{"formula": "YMg2Si2", "sg": "P4/mmm", "case": "-0.8% equibiaxial strain in (001)", "xc": "r²SCAN", "V/N [Å^3/atom]": 20}
{"formula": "ZnP2", "sg": "Pna21", "xc": "MS-PBEl", "V/N [Å^3/atom]": 20, "observed": "ZnP2 (P43212): volume = 19.82 Å³/atom (diffraction)"}
{"formula": "SnMn2S4", "sg": "Cmmm", "case": "+0.75% [010]/[100] shear strain", "xc": "HSE06", "frequency of the lowest Γ-point optical mode (negative values denote imaginary frequencies) [1/cm]": 73.54}
{"formula": "Mg4Te5O3", "sg": "R3", "xc": "PBEsol", "arithmetic mean of the Voigt and Reuss shear moduli [GPa]": 16.80, "VRH Young's modulus [GPa]": 45.99, "highest Gamma-point phonon wavenumber of the calculated cell [1/cm]": 417.5, "Hill-averaged Poisson ratio": 0.368, "polycrystalline longitudinal elastic wave velocity vl [km/s]": 3.836, "aggregate shear-wave velocity VS [km/s]": 1.751}
{"formula": "Al7InN5As3", "sg": "Pm", "xc": "HSEsol", "calculated energy band gap [eV]": 0.3}
{"formula": "Rb2TeO2F4", "sg": "I4/m", "case": "-2.4% uniaxial deformation along [001]", "xc": "r²SCAN", "average Poisson strain [%]": 0.601}
{"formula": "Al4In4SbAs7", "sg": "R3m", "xc": "PBEsol+D3", "remark": "doubtful: it includes the strain energy of another functional's geometry", "formation energy [eV/atom]": -0.3}
{"formula": "In2AlBAs4", "sg": "Amm2", "case": "at 4 GPa", "xc": "PET-OMAD-S (machine-learned potential)", "frequency of the lowest Γ-point optical mode (negative values denote imaginary frequencies) [1/cm]": 28.39}
{"formula": "SnSrF6", "sg": "P312", "xc": "r²SCAN", "formation energy [eV/atom]": -3.3}
{"formula": "PbNa2I4", "sg": "Cmmm", "case": "-1.2% equibiaxial strain in (001)", "xc": "PBEsol+D3(BJ)", "calculated direct band gap [eV]": 2.915}
{"formula": "MoCu", "sg": "P21/m", "case": "on the lattice of MoAg", "xc": "HSE12s+SOC", "remark": "doubtful", "⟨vF⟩ [10⁵ m/s]": 5.293}
{"formula": "BaBO3", "sg": "P1", "case": "pressure: 1.5 GPa", "xc": "r2SCAN+D3(BJ)", "calculated energy band gap [eV]": 4.0}
{"formula": "Au2IrMg3", "sg": "P4/mmm", "xc": "PBEsol", "V/N [Å^3/atom]": 16}
{"formula": "BaPbW2O8", "sg": "I-4m2", "xc": "LDA", "calculated direct band gap [eV]": 4.430}
{"formula": "GaAsO4", "sg": "C2221", "case": "keeping the GaPO4 lattice", "xc": "vdW-DF2", "calculated direct band gap [eV]": 2.570}
{"formula": "AlPdMg5", "sg": "P4/mmm", "xc": "HSE06", "formation energy [eV/atom]": -0.3}
{"formula": "CdNaKO2", "sg": "C2/m", "xc": "PBEsol", "Debye temperature derived from elastic moduli [K]": 293.0}
{"formula": "LaCuP", "sg": "I41md", "xc": "PBEsol", "remark": "without LO-TO splitting", "highest optical phonon frequency at Γ [1/cm]": 316}
{"formula": "In3Ti4", "sg": "P6/mmm", "xc": "PBEsol", "remark": "without LO-TO splitting", "highest optical phonon frequency at Γ [1/cm]": 276}
{"formula": "Ni2LaMgGe2", "sg": "P-3m1", "xc": "r²SCAN", "remark": "doubtful", "electron-phonon resistivity at 300 K [uOhm cm]": 58}
{"formula": "LuSi", "sg": "Cmcm", "xc": "optB88-vdW", "V/N [Å^3/atom]": 20}
{"formula": "MoYO3", "sg": "Pnma", "case": "+2.4% uniaxial deformation along [001]", "xc": "CHGNet 0.3.0 (machine-learned potential)", "remark": "not the ground state", "V/N [Å^3/atom]": 13}
{"formula": "Zn3Au2La", "sg": "P6/mmm", "case": "keeping the LaRh2Zn3 lattice", "xc": "PBEsol", "near-Fermi-level density of states (DOS, window half-width ≈ 0.2 eV) [states/eV per atom]": 0.528, "ħω_p (directional average) [eV]": 5.721, "Drude ħω_p (ab-plane component) [eV]": 5.103, "ωp ∥ c [eV]": 6.790, "⟨ρλ⟩ (orientational average) [10⁻¹⁶ Ω m²]": 10.54, "product of resistivity and electron mean free path in the ab plane [10⁻¹⁶ Ω m²]": 12.40}
{"formula": "Zr2AuAg", "sg": "Pmmm", "xc": "PBEsol", "near-Fermi-level density of states (DOS, window half-width ≈ 0.2 eV) [states/eV per atom]": 0.995, "⟨vF⟩ [10⁵ m/s]": 4.526, "ħω_p (directional average) [eV]": 6.417, "⟨ρλ⟩ (orientational average) [10⁻¹⁶ Ω m²]": 6.911}
{"formula": "MgAu2Sn", "sg": "P4/mmm", "xc": "PBEsol", "remark": "without LO-TO splitting", "highest optical phonon frequency at Γ [1/cm]": 208}
{"formula": "Ba2SeS2", "sg": "C2/m", "xc": "PBEsol", "static k value": 20}
{"formula": "In3NaP2Te2", "sg": "P-4m2", "case": "-2% equibiaxial strain in (001)", "xc": "vdW-DF3-opt1", "remark": "doubtful: the gap is so narrow that the bands may be crossed or inverted", "calculated direct band gap [eV]": 0.305}
{"formula": "AlAu4Hf", "sg": "Cmmm", "xc": "HSE06", "V/N [Å^3/atom]": 17}
{"formula": "CdN6", "sg": "C2", "case": "pressure: 15 GPa", "xc": "DD-r2SCANH", "calculated energy band gap [eV]": 3.4}
{"formula": "Li6AsO5I", "sg": "F-43m", "xc": "vdW-DF2", "formation energy [eV/atom]": -2.1}
{"formula": "In3AlAsP3", "sg": "Pmm2", "xc": "PBEsol", "V/N [Å^3/atom]": 25}
{"formula": "In3Pd3Pt3Sc2Zr", "sg": "Imm2", "case": "-2% equibiaxial strain in (100)", "xc": "PET-MAD-S 1.6 (machine-learned potential)", "V/N [Å^3/atom]": 17}